## orthorhombic N2 Ti1 Zr1(010) surface (Pmmn, #59), 6.7 Å thin film
PBE results
mean NN distance: 2.136 Å
film thickness measured between the outermost atomic centers: 4.630 Å
shortest nearest-neighbor distance: 2.019 Å

## monoclinic Ge1 N8 Si5 (Pm, #6), neutral N vacancy (VN) (site 2 of 8), 28-atom host supercell, chemical potentials taken from the elemental phases
LDA results
remark: doubtful: it includes the strain energy of another functional's geometry
defect formation enthalpy ΔHf: 5.9 eV

## monoclinic Br7 Cl1 H8 Sr8 (C2/m, #12), intermediate pair
PBE results
pair interaction energy (negative = attractive): -0.005 eV

## orthorhombic Ge2 S1 Se1 (Pmc2_1, #26), 2D sheet, thickness of 2 layers
rev-vdW-DF2 results
CBM depth below vacuum: 3.7 eV

## β-gallia(001) surface, 16.9 Å thin film
r2SCAN+D3(BJ) results
remark: doubtful: it includes the strain energy of another functional's geometry
surface energy per unit area: 1.5 J m⁻²

## orthorhombic PtSi (Pnma), (010) surface, 9.0 Å film
RPBE results
remark: doubtful
electronic density of states near the Fermi level (within about 0.2 eV): 0.362 states/eV per atom

## monoclinic Pt1 Se8 Sn2 Zr1 (P2/m, #10)
PBE+D3(BJ) results
compression modulus: 34 GPa

## germanium-I(110) surface, 6.0 Å thick hydrogen-passivated film
PBEsol results
calculated lowest direct bandgap: 1.448 eV

## CdI2-type platinum(IV) selenide, 2D sheet, thickness of 2 layers
r2SCAN results
CBM depth below vacuum: 4.7 eV

## monoclinic Cs4 I12 Pb3 Sn1 (Pm, #6)
PBE results
theoretical density: 4.815 g/cm3
mean NN distance: 3.352 Å
lattice parameter a: 10.89 Å
b-axis length: 4.872 Å
c-axis lattice parameter: 18.16 Å
angle β between the conventional lattice vectors a and c: 90.15 °

## orthorhombic Ge2 Ni1 Pd1(100) surface (Pmn2_1, #31), 7.0 Å thin film
PBEsol results
electronic density of states near the Fermi level (within about 0.2 eV): 0.419 states/eV per atom

## tetragonal As2 Ga2 In1 P1(100) surface (I-4m2, #119), 8.1 Å thin film
PBEsol results
calculated band gap: 0.8 eV

## orthorhombic Co2 Pd1 Pt1(110) surface (Pmmm, #47), 8.7 Å thin film
PBEsol results
WF: 5.0 eV

## rhombohedral C1 Ge1 Pb1 Si1 (R3m, #160)
PET-OMat-S (machine-learned potential) results
formation energy: 0.6 eV per atom

## monoclinic S4 Sn3 Te4 Ti1 (C2/m, #12)
r2SCAN results
formation energy: -0.5 eV per atom

## orthorhombic Ag1 Bi1 Cl2 Te1 (Cmcm, #63)
PBEsol results
remark: doubtful
harmonic mean of the directional hole effective masses: 1.135 m0

## rutile cobalt difluoride, neutral F vacancy (VF), in the fluorine-rich limit, using a cell of 24 atoms
PBEsol results
defect formation enthalpy ΔHf: 4.4 eV

## HoS (Fm-3m), (110) surface, 3.9 Å film
HSE06 results
largest atomic spin magnetic moment: 3.020 μB

## rhombohedral Li1 Nb1 S3(11-20) surface (R3c, #161), 12.6 Å thin film
PBE results
surface energy per unit area: 0.3 J m⁻²

## tetragonal Hf1 N2 Zr1 (P4/mmm, #123), O on the N site (ON) (next to 4 Hf and 2 Zr), 1 of 16 replaced
PBEsol results
electronic density of states near the Fermi level (within about 0.4 eV): 0.301 states/eV per atom

## Si3GeSn2 (P3m1), (11-20) surface, 6.3 Å film, hydrogen-capped
PBE results
nucleus-to-nucleus film thickness excluding hydrogen atoms: 4.271 Å
shortest distance between non-H atoms: 2.351 Å

## HfZr (P-6m2), neutral Hf vacancy, 36-atom cell
PBE results
electronic density of states near the Fermi level (within about 0.4 eV): 1.050 states/eV per atom

## monoclinic Al2 Ge1 O7 Si1 (Cm, #8), Sb on the Si site (SbSi), 1 of 4 replaced
AM05 results
net spin magnetisation per cell: 1 μB
largest atomic spin magnetic moment: 0.215 μB

## t-zirconium oxide(100) surface, 10.7 Å thin film
PBE results
E_vac − E_VBM: 5.6 eV

## ZnTe (F-43m)
LDA results
cell volume per atom: 27 Å3/atom
experiment: volume = 28.22 Å³/atom (diffraction)

## NiAs-type SnCu(10-10) surface, 3.6 Å thin film
PBE+D3(BJ) results
remark: doubtful
electronic density of states near the Fermi level (within about 0.2 eV): 0.605 states/eV per atom

## niccolite (nickel monoarsenide), (10-10)-oriented surface, 12.5 Å thin film
r2SCAN results
surface energy per unit area: 0.9 J m⁻²

## alpha-diplatinum silicide, neutral Pt vacancy (VPt), in the silicon-rich limit, using a cell of 24 atoms
SevenNet-l3i5 (machine-learned potential) results
remark: doubtful
defect formation enthalpy ΔHf: 0.0 eV

## monoclinic Al7 Co1 (P2/m, #10)
PBEsol results
lattice parameter a: 4.719 Å
b-axis length: 2.807 Å
c-axis lattice parameter: 8.954 Å
theoretical density: 3.469 g/cm3
mean NN distance: 2.649 Å
angle β between the conventional lattice vectors a and c: 90.28 °

## B2 TiZn(110) surface, 4.4 Å thin film
PBE results
WF: 3.8 eV

## Ga5AlP3As3 (P1), Sn substituting for As (next to 4 Ga), 1 in 9
PET-OMat-S+D3(BJ) (machine-learned potential) results
substitution energy: 1.7 eV

## tetragonal Nb1 Ru2 Ta1(110) surface (P4/mmm, #123), 6.5 Å thin film
PBE results
WF: 4.6 eV